Computed values

[Boltzmann equation in r2SCAN] Rb2HfTaON3 (Pbca), temperature: 300: mean phonon Γ/ω (r2SCAN, 300 K) = 8.5 %
[Boltzmann transport at a constant relaxation time (r2SCAN's bands fitted to HSE06's, with spin-orbit coupling)] rhombohedral CsScTe2 (R-3m), temperature: 600, bands: hse06, doping: 21: Seebeck coefficient at 600 K and an electron concentration of 10²¹ cm⁻³ in the constant relaxation time approximation = -87 μV/K, electron conductivity effective mass at n = 10²¹ cm⁻³ and 600 K = 0.67 m0, Fermi surface complexity factor at an electron concentration of 10²¹ cm⁻³ and 600 K = 3.4, peak thermoelectric power factor (PF) for electrons at 600 K with a constant relaxation time of 10 fs = 34.8 μW/(cm K²), doping-optimised n-type power factor along the most favourable axis at 600 K for a 10 fs scattering time = 45.2 μW/(cm K²), n-type power factor anisotropy at 600 K (best-axis peak over worst-axis value at the same doping) = 3.8
[HSE06] trigonal carborundum (SiC) (P-3m1): average volume per atom = 10.4 Å³ per atom; vs observed: SiC (R3m): volume 10.33 Å³/atom (diffraction)
[r2SCAN] Be2GeO4 (R-3): formation energy per atom = -2.49 eV/atom
[r2SCAN] orthorhombic Ca5PtAu2 (Pbam): formation energy per atom = -0.76 eV/atom
[r2SCAN+rVV10] orthorhombic Si4TeS2 (Pmn2_1): ρ = 3.05 g cm⁻³, signed distance to the hull of all other phases (positive above) = 103 meV atom⁻¹, atomisation energy per atom = 4.23 eV/atom
[r2SCAN+rVV10] triclinic (B3P4H16)(BF4) (P1): ρ = 1.47 g cm⁻³, signed distance to the hull of all other phases (positive above) = 1 meV atom⁻¹, atomisation energy per atom = 3.57 eV/atom
[PBEsol] (103) tetragonal Sc2Ti2MoIn surface (P4/mmm): WF = 4.11 eV
[PBEsol] hexagonal Nb2BSe (P6_3/mmc): modulus of rigidity (G) = 115 GPa, Young's modulus E = 286 GPa
[r2SCAN+rVV10] tetragonal MgSiXe4F14 (I4): formation energy per atom = -1.82 eV/atom
[TASK] rhombohedral Na2ScInS4 (R-3m): calculated offset of the lowest direct gap above the band gap from the TASK meta-GGA = 0.29 eV
[HSE06, with r2SCAN's spin-orbit correction and a shift set by hand] tetragonal ordered Mg0.5Zn0.5Te (I-42d), wavelength: 355, thickness: 2000, diameter: 80, bias: 5, gap: HSE06, bands: semilocal, shift: 0.91 (remark: with an input set by hand): calculated absorber energy bandgap (Eg) in the photodiode = 3.45 eV
[Boltzmann equation in the hybrid HSE06] trigonal CsLiGa2S2Cl4 (P3_1): relative coherence contribution to the lattice thermal conductivity at 300 K (BTE, HSE06) = 53.05 %, max/min LTC anisotropy at 300 K (DFT-HSE06 + BTE) = 1.07, lattice thermal conductivity along the least conductive direction at 300 K (BTE, HSE06) = 0.32 W m⁻¹ K⁻¹, average phonon linewidth as a percentage of frequency at 300 K from a BTE calculation at the HSE06 level = 5.92 %, κl,avg (HSE06, T = 300 K) = 0.33 W m⁻¹ K⁻¹
[r2SCAN] tetragonal Rh3AgIn4 (P4/mmm): average volume per atom = 17.3 Å³ per atom
[r2SCAN+rVV10] cubic ScIrSb (F-43m): modulus of rigidity (G) = 57 GPa, Young's modulus E = 150 GPa
[AMSET without the carriers' screening of phonons (r2SCAN's bands fitted to HSE06's, with spin-orbit coupling)] SrPo (Fm-3m), temperature: 300, bands: hse06, carriers: electrons, doping: 19: μn at 300 K from AMSET = 46 cm²/(V s), second-best-axis μn at 300 K computed with AMSET = 46 cm²/(V s), ratio of POP to total scattering rate for electrons in the pristine crystal at T = 300 K = 99 %, electron POP scattering rate at 300 K (undoped crystal) = 112.7 per ps, AMSET-calculated mobility at 300 K for an electron concentration of 10¹⁹ cm⁻³ = 39 cm²/(V s), AMSET n-type conductivity at 300 K for n = 10¹⁹ cm⁻³ = 62 S/cm